When ordered GaP0.4Sb0.6(100) surface [Imm2] (6.2-Å-thick slab) is calculated with hybrid DFT (HSE06), the calculated energy band gap is 0.70 eV. As measured, GaP0.4Sb0.6 (alloy, zinc blende, F-43m) has a band gap of 1.04 eV (film, 300 K, spectroscopic ellipsometry). When ordered Cu2Cd0.5Hg0.5SnTe4 [Amm2] is calculated with HSEsol, the calculated energy band gap is 0.35 eV. When SrCo2Ga2(100) surface [I4/mmm] (4.1-Å-thick slab) is calculated with HISS, the calculated energy band gap is 0.00 eV. We ran HISS on Au5Ag2(100) surface [C2/c] (12.8-Å-thick slab) and found that its calculated energy band gap is 0.00 eV. We ran rSCAN on ordered Mo0.5W0.5PdPt [Pmm2] and found that its calculated energy band gap is 0.00 eV. When Rh3Co4Ti [Pmm2] is calculated with DFT-PBEsol, the calculated energy band gap is 0.00 eV. We ran DFT (r2SCAN) on the (11-20) surface of In3Al2N2P3 [R3m] (7.6 Å film) and found that its calculated energy band gap is 1.15 eV. We ran hybrid DFT (HSE06) on La2PAs [P4/mmm] (remark: doubtful: the gap is so narrow that the bands may be crossed or inverted) and found that its calculated energy band gap is 0.09 eV. We ran hybrid DFT (HSE06) on Ca3YZr2N6(010) surface [C2/m] (15.1-Å-thick slab) and found that its calculated energy band gap is 0.00 eV. When K4InBr5 [I4/m] is calculated with HISS, the calculated energy band gap is 3.95 eV. We ran HSEsol on Y2Rh2Zn [C2/c] and found that its calculated energy band gap is 0.00 eV. When a slab cut parallel to the (010) plane of BeZnTe2 (~8 Å thick ({11-20} of the parent hexagonal lattice)) is calculated with HISS, the calculated energy band gap is 3.34 eV. When NaLi2TeF [P4/mmm] is calculated with hybrid DFT (HSE06), the calculated energy band gap is 3.71 eV. We ran sX-LDA on the (110) surface of YbBr2 [Pnnm] (9.3 Å film) (remark: 4f levels left out) and found that its calculated energy band gap is 4.93 eV. We ran BEEF-vdW on TiTa2NbC4 [P4mm] and found that its calculated energy band gap is 0.00 eV. When the (010) surface of Ti4Mo [P21/m] (8.7 Å film) is calculated with r²SCAN+SOC, the calculated energy band gap is 0.00 eV. We ran DFT (r2SCAN) on the (110) surface of Ba2Mg3Pt2 [C2/m] (8.0 Å film) and found that its calculated energy band gap is 0.00 eV. When EuIrSn2(001) surface [Cmcm] (3.7-Å-thick slab) is calculated with hybrid DFT (HSE06), the calculated energy band gap is 0.00 eV. When MgAgCl3(10-10) surface [P-31m] (5.7-Å-thick slab) is calculated with hybrid DFT (HSE06), the calculated energy band gap is 4.78 eV. We ran HISS+SOC on the (110) surface of Cs2RbAsF6 [Fm-3m] (10.0 Å film) and found that its calculated energy band gap is 5.15 eV. We ran PBEsol+DMFT on Mn6AlGa2B6 [C2/m] and found that its calculated energy band gap is 0.00 eV. When a slab cut parallel to the (101) plane of CrAl4 (approximately 12 Å in thickness, {215}-oriented in the parent tetragonal frame, gallium in place of the outermost aluminum) is calculated with DFT (r2SCAN), the calculated energy band gap is 0.00 eV. When Ca2MgO3 [P-3m1] is calculated with hybrid DFT (HSE06), the calculated energy band gap is 5.74 eV. We ran HSE12 on RuPtNi3Al5(110) surface [P4mm] (4.2-Å-thick slab) and found that its calculated energy band gap is 0.00 eV.